DFT results

Formula & Functional & Cell volume per atom [Å^3/atom] & expt. \\
\hline
tetragonal rutile VO$_{2}$ & DFT (r2SCAN) & 9.8 & volume 9.77 Å³/atom (diffraction) \\
ReO3-type WO$_{3}$ & revPBE & 14.1 & WO3 (P21/c): volume 13.24 Å³/atom (diffraction) \\